Computed values

1. LiCd2GaTe4 (I-42m), at p = 6 GPa: r2SCAN volume 29 Å3/atom
2. cubic KZnF3: PBEsol volume 13 Å3/atom; vs experimental value: volume 13.29 Å³/atom (diffraction)
3. LaCu2Ag3 (P6/mmm): r2SCAN volume 19 Å3/atom
4. HfZr2 (P6/mmm), -1% biaxial strain in the (0001) plane: SevenNet-l3i5 (machine-learned potential) volume 22 Å3/atom